DFT results

When face-centered cubic gold is calculated with r2SCAN meta-GGA, the lattice parameter along the a axis is 4.129 Å, the theoretical density is 18.59 g/cm³, the average nearest-neighbor distance is 2.919 Å and the mean Au–neighbor distance (12 nearest neighbors) is 2.919 Å. Experiment gives it a = 4.079 Å (fcc, 298 K, X-ray diffraction) and a density of 19.3 g/cm³ (pure).
We ran r2SCAN meta-GGA on CsAu3Se2 in P-3m1 and found that its volume is 31.5 Å³ per atom. Experimentally, CsAu3Se2 (P-3m1) has a volume of 29.64 Å³/atom (diffraction).
When AlNbO<sub>4</sub> (aluminum orthoniobate) in Cmmm, no. 65 (+2% (100) biaxial strain) is calculated with TM, the E(ε) − E(0) is 14.14 meV/atom and the average in-plane stress (σ<sub>xx</sub> + σ<sub>yy</sub>)/2 (tensile > 0) is 10.90 GPa.
We ran r²SCAN+D3(BJ) on Ag<sub>2</sub>GaBSe<sub>4</sub> in I-4, no. 82 and found that its m<sub>e</sub>* is 0.13 m₀.
We ran revTPSS on MgTiCu<sub>2</sub> in Fm-3m, no. 225 and found that its mean density of states in a window of roughly ±0.2 eV centred on E<sub>F</sub> is 0.567 states/eV per atom and its mean magnitude of the group velocity on the Fermi surface is 3.898 10⁵ m/s.
When In<sub>4</sub>AlGaP<sub>2</sub>As<sub>4</sub> in Cm, no. 8 is calculated with r2SCAN meta-GGA, the lowest optical phonon frequency at Γ (imaginary shown as negative) is 46.26 cm⁻¹.
When Ti3Ta3C2N4 in P3m1 (on the lattice of Ti3V3C2N4) is calculated with GGA-PBEsol, the mean density of states in a window of roughly ±0.4 eV centred on E<sub>F</sub> is 0.326 states/eV per atom.
When BaHfP2O8 in C2/m is calculated with QSGW, the theoretical E<sub>gap</sub> is 8.99 eV.
We ran HSE06 hybrid DFT on Ti<sub>3</sub>W<sub>5</sub> in Im-3m, no. 229 and found that its mean density of states in a window of roughly ±0.2 eV centred on E<sub>F</sub> is 0.895 states/eV per atom.
We ran WC on SnGeSi<sub>2</sub>O<sub>8</sub> in Immm, no. 71 and found that its m<sub>e</sub>* is 0.30 m₀.
We ran PET-OMat-S (machine-learned potential) on Ru<sub>2</sub>CuPtO<sub>8</sub> in Immm, no. 71 (-1% (100) biaxial strain) and found that its volume is 10.6 Å³ per atom.
We ran DFT-LDA on ScPdAg in I4mm and found that its theoretical E<sub>gap</sub> is 0.00 eV.